{"formula": "CsSnClI2", "sg": "Pmmm", "xc": "GGA-PBEsol", "mean atomic volume [Å3/atom]": 40.6}
{"formula": "Ni2PtPd", "sg": "C2/m", "case": "(001) in-plane biaxial strain of -2%", "xc": "EAM (force field)", "mean atomic volume [Å3/atom]": 12.7}
{"formula": "CdHgS2", "sg": "R3m", "xc": "Stillinger-Weber (force field)", "mean atomic volume [Å3/atom]": 25.0}
{"formula": "LaFe3Si2", "sg": "P6/mmm", "case": "+2.4% biaxial strain in the (0001) plane", "xc": "GGA-PBE", "mean atomic volume [Å3/atom]": 15.4}
{"formula": "6H-SiC", "sg": "P63mc", "case": "initial space group P63mc", "xc": "LDA", "mean atomic volume [Å3/atom]": 10.2, "measured": "volume = 10.36 Å³/atom (6-layer polytype, diffraction)"}
{"formula": "Lu2CrMn3", "sg": "Cmcm", "xc": "GGA-PBE", "mean atomic volume [Å3/atom]": 16.1}
{"formula": "Lu2GaAlO6", "sg": "R3", "xc": "MACE-MPA-0 (machine-learned potential)", "mean atomic volume [Å3/atom]": 11.5}
{"formula": "LuBiAl2O6", "sg": "R3", "case": "(0001) in-plane biaxial strain of -2.4%", "xc": "GGA-PBE", "mean atomic volume [Å3/atom]": 10.5}
{"formula": "ZrTa2Ge3", "sg": "P-3m1", "xc": "GGA-PBEsol", "mean atomic volume [Å3/atom]": 18.3}
{"formula": "Li2BiAsF12", "sg": "P-1", "xc": "PET-MAD-S 1.6 (machine-learned potential)", "mean atomic volume [Å3/atom]": 12.5}
{"formula": "MoReSn2S8", "sg": "P3m1", "case": "(0001) in-plane biaxial strain of -3%", "xc": "PBE+D3(BJ)", "mean atomic volume [Å3/atom]": 18.6}
{"formula": "CsCl-type MnV", "xc": "LDA", "mean atomic volume [Å3/atom]": 11.1, "measured": "volume = 12.19 Å³/atom (diffraction)"}